- O₈SnTi₃ (C2/m), (001) in-plane biaxial strain of +1.2%: LDA lattice parameter a 9.297 Å, lattice constant b 6.053 Å, lattice parameter c 4.543 Å, D_calc 5.069 g/cc, average nearest-neighbor distance ⟨dNN⟩ 1.953 Å, minimum first-shell coordination distance d_min of Sn 2.028 Å
- face-centered cubic titanium: GFN1-xTB (tight binding) speed of sound (longitudinal, polycrystalline) 7.420 km s⁻¹, polycrystalline transverse sound velocity 3.812 km s⁻¹, θD from the mean sound velocity 482.3 K [measured: Ti (P63/mmc): transverse speed of sound = 3.12 km/s (commercially pure); Ti (hcp, P63/mmc): Debye temperature = 426 K (0 K, calorimetric); Ti (phase not stated): longitudinal speed of sound = 6070 m/s, or 6.07 km/s (polycrystal, 293 K, isotropic, unbounded solid)]
- Se₄V₃ (C2/m), (001) in-plane biaxial strain of +2%: r²SCAN total magnetic moment per atom 0.67 μ_B/atom
- AlClLiP (P6₃mc): PBEsol ΔHf -0.24 eV per atom
- GeO₂Zn (Cmc2₁): rev-vdW-DF2 D_calc 5.926 g/cc, average nearest-neighbor distance ⟨dNN⟩ 1.910 Å, lattice parameter a 4.300 Å, lattice constant b 4.757 Å, lattice parameter c 9.316 Å, Zn-site bond length averaged over the 4 nearest neighbours 2.143 Å
- N₈Si₅Zr (Pm): HSE06@PBE theoretical band gap 4.10 eV
- BaHf₂O₆Sr (Fm3̄m): PBEsol lowest q = 0 optical phonon frequency ν_opt (minus sign if imaginary) -137.1 cm⁻¹
- HfZr7N8 (I4/mmm): PET-OMat-S (machine-learned potential) lowest q = 0 optical phonon frequency ν_opt (minus sign if imaginary) 120.3 cm⁻¹
- HfMoN₃Ti (Imm2), +3% (001) biaxial strain, out-of-plane dimension fixed: PBE average nearest-neighbor distance ⟨dNN⟩ 2.192 Å, minimum first-shell coordination distance d_min of Mo 2.186 Å, distance from Mo to its farthest first-shell neighbor 2.365 Å
- AsGa₂P (P3m1), same cell size and shape as Al₂PAs: GFN1-xTB (tight binding) C44 29.61 GPa, Poisson's ratio from the Hill-averaged bulk and shear moduli 0.321, speed of sound (longitudinal, polycrystalline) 5.464 km s⁻¹, polycrystalline transverse sound velocity 2.803 km s⁻¹, θD from the mean sound velocity 336.4 K
- Mo₂SeTe₃ (P3m1): PBE+D2 CBM effective mass 0.47 mₑ
- Cd₃F₈Sr (Pm3̄m), at 4 GPa: PBEsol lattice parameter a 5.422 Å, D_calc 6.008 g/cc, average nearest-neighbor distance ⟨dNN⟩ 2.335 Å, minimum first-shell coordination distance d_min of F 2.328 Å, distance from F to its farthest first-shell neighbor 2.784 Å, (V − V0)/V0 -3.629 %
- CdMgSSe (Pmm2): HSE06 theoretical band gap 2.55 eV
- Mg6O5S (P2/m): PBEsol lattice parameter a 5.418 Å, lattice constant b 3.104 Å, lattice parameter c 7.618 Å, D_calc 3.343 g/cc, average nearest-neighbor distance ⟨dNN⟩ 2.127 Å, β angle of the conventional unit cell 90.14 deg
- N₅Nb₂Ta₂V (C2/m): PBE mean density of states in a window of roughly ±0.2 eV centred on EF 0.466 states/eV per atom
- wurtzite boron nitride, (0001) in-plane biaxial strain of -0.75%: GFN1-xTB (tight binding) (remark: without LO-TO splitting) top zone-centre optical mode 1047 cm⁻¹ [measured: unstrained BN (hexagonal layered (h-BN), P63/mmc): highest zone-centre phonon = 1365 cm⁻¹ (powder, Raman spectroscopy)]